Computed values

Task: estimate the DFT-r2SCAN result for NaVCl6 [#148] (remark: doubtful: two programs disagree under PBEsol).
Answer: a 10.35 Å

Task: estimate the r2SCAN+rVV10 result for Ti3Fe2Zn [#123] (at a pressure of 2.5 GPa).
Answer: volume 13 Å^3/atom

Q: What does AM05 give for MoPtO4 [#109]?
A: The average DOS within approximately ±0.4 eV of the Fermi level is 0.588 states/eV per atom.

Task: estimate the MACE-MPA-0 (machine-learned potential) result for Nb7Au [#123] (remark: without LO-TO splitting).
Answer: maximum zone-center phonon frequency (no LO-TO splitting) 210 1/cm

Q: What does DFT-r2SCAN give for rhombohedral aluminum carbide ((10-10)-plane biaxial strain: -3%)?
A: The volume is 11 Å^3/atom.
Measurements on unstrained Al4C3 (R-3m) find a volume of 11.42 Å³/atom (diffraction).

Q: What does DFT-r2SCAN give for wurtzite-derived Mg2SbN3?
A: The density is 4.354 g/cm^3, the average distance from each atom to its closest neighbor is 2.006 Å, the a is 10.26 Å, the cell length b is 5.897 Å, the cell parameter along the c axis is 5.357 Å and the average Sb-site bond length (4 nearest neighbors) is 1.997 Å.

Q: What does MACE-MPA-0 (machine-learned potential) give for Lu2Sc3In2N7 [#160]?
A: The B0 is 182 GPa.

Task: estimate the DFT-HSE06 result for Gd3AlO [#115].
Answer: average DOS within approximately ±0.4 eV of the Fermi level 0.437 states/eV per atom and largest on-site spin moment 7.113 μ_B

Q: What does SCAN+rVV10 give for Sn3C3Si2 [#156]?
A: The heat of formation is 0.8 eV/atom.

Task: estimate the DFT-r2SCAN result for CsKIn2O2 [Cm] (+2.4% shear strain between [001] and [010]).
Answer: E(ε) − E(0) 0.811 meV/atom and shear stress 0.418 GPa

Task: estimate the DFT-PBEsol result for Y3Au3Ag3Al2Ga [Imm2].
Answer: a 4.748 Å, cell length b 14.28 Å, cell parameter along the c axis 6.752 Å, density 9.469 g/cm^3, average distance from each atom to its closest neighbor 2.849 Å and shortest Ag–X distance (X in the first shell) 2.837 Å

Q: What does DFT-r2SCAN give for BaSrPt2Ge6 [#38] (remark: without LO-TO splitting)?
A: The maximum zone-center phonon frequency (no LO-TO splitting) is 232 1/cm.

Task: estimate the HISS+SOC result for TiZr3SSe7 [#156].
Answer: theoretical smallest valence-to-conduction band gap at the same k-point 1.066 eV

Q: What does optB88-vdW give for PbHg2ZnTe4 [#25]?
A: The volume is 38 Å^3/atom.

Q: What does DFT-HSE06 give for RbFeF6 [#166] (lattice fixed to that of RbRuF6)?
A: The average distance from each atom to its closest neighbor is 1.917 Å and the average Fe-site bond length (6 nearest neighbors) is 1.744 Å.

Task: estimate the DFT (LDA) result for ZrTiPt2Si2 [P-4m2].
Answer: theoretical bandgap energy 1.0 eV

Task: estimate the DFT-PBEsol result for BeZnGe2As4 [#82] (remark: without LO-TO splitting).
Answer: maximum zone-center phonon frequency (no LO-TO splitting) 517 1/cm

Task: estimate the DFT-PBEsol result for Sr2CaO3 [#164].
Answer: C13 59.68 GPa, C33 183.0 GPa, C44 68.71 GPa, ν (Hill average) 0.236, aggregate compressional wave velocity VP 6.327 km/s and shear sound speed (polycrystalline) 3.720 km/s

Task: estimate the DFT-PBEsol result for Cd2MgZn3S6 [P1].
Answer: softest optical mode frequency at q = 0 (negative if unstable) 52.98 1/cm, direction-averaged optical dielectric constant 5.808 and static refractive index n(0) averaged over directions 2.410

Q: What does HISS+SOC give for antiperovskite Sr3PbO [Pm-3m] (+2% biaxial strain in the (110) plane) (remark: doubtful: the gap is so narrow that the bands may be crossed or inverted)?
A: The theoretical smallest valence-to-conduction band gap at the same k-point is 0.032 eV.

Task: estimate the r2SCAN+SOC result for B19 VPt.
Answer: volume 14 Å^3/atom
Measurements on VPt (P4/mmm) find a volume of 14.08 Å³/atom (diffraction).

Task: estimate the MS0 result for SrCdAgSn2 [#119] (remark: doubtful: it includes the strain energy of another functional's geometry).
Answer: heat of formation -0.4 eV/atom

Task: estimate the Stillinger-Weber (force field) result for Zn3Cd2S2Te3 [#8].
Answer: GH 28.29 GPa, Hill-averaged Young's modulus 73.99 GPa, max. Γ phonon freq. (computed cell) 414.6 1/cm, formation energy referenced to the Imm2 phases of Cd5S2Te3 and Zn5S2Te3 4.721 meV/atom, ν (Hill average) 0.308 and aggregate compressional wave velocity VP 4.349 km/s

Task: estimate the DFT-r2SCAN result for TiCuAl2 [R3m].
Answer: average DOS within approximately ±0.2 eV of the Fermi level 0.381 states/eV per atom, Drude plasma energy ħω_p averaged over directions 3.718 eV, ωp (basal plane) 4.389 eV, ωp ∥ c 1.716 eV, directionally averaged resistivity–mean free path product 18.91 10⁻¹⁶ Ω m² and (ρλ)_ab 13.79 10⁻¹⁶ Ω m²

Task: estimate the DFT-r2SCAN result for LaYV2O8 [#119].
Answer: density 4.445 g/cm^3, average distance from each atom to its closest neighbor 1.823 Å, a 7.303 Å, cell parameter along the c axis 6.413 Å, mean bond length at the La site for 8-fold coordination 2.478 Å and mean bond length at the Y site for 8-fold coordination 2.406 Å

Q: What does DFT-PBEsol give for In5P3AsSb [#8] ((001)-plane biaxial strain: +2.25%)?
A: The softest optical mode frequency at q = 0 (negative if unstable) is 42.52 1/cm.

Q: What does r2SCAN+rVV10 give for NbRhCu4 [F-43m]?
A: The volume is 13 Å^3/atom.

Task: estimate the DFT-PBEsol result for Mg3ZnSe4 [Amm2].
Answer: softest optical mode frequency at q = 0 (negative if unstable) 49.03 1/cm

Q: What does DFT-PBEsol give for HfNb2Pt [P42/mmc] (on the lattice of TiNb2Pt)?
A: The theoretical bandgap energy is 0.0 eV.

Q: What does r2SCAN+SOC give for Ti4ZrCu [#123]?
A: The heat of formation is 0.0 eV/atom.

Task: estimate the r2SCAN+SOC result for silver arsenide [#221].
Answer: heat of formation 0.3 eV/atom

Q: What does DFT (LDA) give for LiBeP [#216]?
A: The volume is 12 Å^3/atom.
As measured, LiBeP (P4/nmm) has a volume of 13.15 Å³/atom (diffraction).